Crystal & Space group & Case & observed & Functional & Remark & Result \\
\hline
AlNi & R$\bar{3}$m & Cd-on-Al substitution, 1 of 16 replaced & - & PBE & - & substitution energy 1.6 eV \\
SiGe4C & Cm & - & - & PBEsol & - & mean distance from Si to its nearest neighbour 1.892 Å \\
Cd4S3Se & P3m1 & neutral Se-on-S antisite (site 2 of 3), 32-atom cell, from the pure elements & - & LDA & - & formation energy 0.3 eV \\
Sn$_{2}$Ge$_{2}$SSe$_{3}$ & Pm & - & - & LDA & - & calculated widest gap near the Fermi level 0.760 eV; calculated gap between filled and empty levels 0.760 eV \\
24H-CdI2 & P3m1 & sheet, 4 layers & - & SCAN & - & ionization energy 6.6 eV \\
W$_{3}$Ta$_{3}$C$_{5}$ & Cm & - & - & PBEsol & - & calculated band gap 0.0 eV \\
TiVCo2Si2 & Pmn21 & (100) surface, 5.4 Å film & - & LDA & - & work function 4.9 eV \\
HfZrCN & Pmn21 & (100) surface, 4.8 Å film & - & PBE & - & mean distance to the nearest neighbour 2.106 Å; distance between the film's outermost nuclei 3.178 Å; shortest distance between two atoms 2.030 Å \\
Zn$_{2}$SSe & P6$_{3}$mc & - & - & PBE & - & calculated widest gap near the Fermi level 1.396 eV; calculated gap between filled and empty levels 1.396 eV \\
hexagonal-diamond Ge(11$\bar{2}$0) surface & P6$_{3}$/mmc & H-terminated 8.0 Å slab & - & PBEsol & - & ionization energy 4.6 eV \\
NbTaN$_{2}$ & P$\bar{6}$m2 & neutral Nb vacancy defect, 36-atom supercell, referenced to the pure elements & - & MACE-MPA-0 (machine-learned potential) & - & formation energy 2.2 eV \\
low quartz (SiO$_{2}$) & - & (10$\bar{1}$0) surface, slab thickness = 11.4 Å & bulk SiO2 (P42/mnm): optical gap = 8.75 eV (single crystal, 290 K, optical absorption threshold) & LAK & doubtful: the cell's symmetry or starting geometry may have kept it from a lower structure & calculated smallest direct gap 3.158 eV \\
chalcopyrite SnMgAs$_{2}$ & - & - & - & revPBE+D3(BJ) & - & calculated band gap 0.5 eV \\
RhPt & R-3m & - & - & r²SCAN & - & density of states within about 0.4 eV of the Fermi level 1.525 states/eV per atom \\
Ni & Fm-3m & Au substituting for Ni, 1 in 27 & - & SevenNet-l3i5 (machine-learned potential) & - & substitution energy 0.8 eV \\
Hf$_{3}$As$_{2}$S$_{3}$(10$\bar{1}$0) surface & P$\bar{6}$2m & slab thickness = 6.2 Å & - & r²SCAN & doubtful: it includes the strain energy of another functional's geometry & surface energy 1.7 J/m² \\
Ru$_{3}$LaC$_{2}$ & P6/mmm & - & - & PBEsol & - & calculated band gap 0.0 eV \\
SnGe & F$\bar{4}$3m & - & - & PW91 & - & density of states within about 0.4 eV of the Fermi level 0.079 states/eV per atom \\
chalcopyrite BeSiAs$_{2}$(110) surface & - & slab thickness = 15.1 Å & - & LAK & - & electron affinity 4.6 eV \\
ZrHf$_{5}$N$_{6}$ & P2/m & neutral Hf vacancy defect (site 3 of 3), calculated in a cell of 24 atoms & - & r²SCAN+rVV10 & - & density of states within about 0.4 eV of the Fermi level 0.239 states/eV per atom \\
HfSSe & P3m1 & Br-on-Se substitution, 1 of 9 replaced & - & r²SCAN+D3(BJ) & - & substitution energy -0.1 eV \\
AlZnScO$_{4}$ & R3m & Cu-on-Zn substitution, at a (0001) biaxial strain of -3% (ordered structure's axes), site fraction 1/4 & - & PBE & - & net spin moment of the cell 1 μB; largest spin moment on one atom 0.579 μB \\
sphalerite-type CdTe & - & - & band gap = 1.51 eV (single crystal, 300 K, optical absorption) & PBE0@PBE & - & calculated band gap 1.9 eV \\
Ti$_{2}$CN(100) surface & Pmmn & slab thickness = 6.0 Å & - & PET-MAD-S 1.6 (machine-learned potential) & - & surface energy 3.4 J/m² \\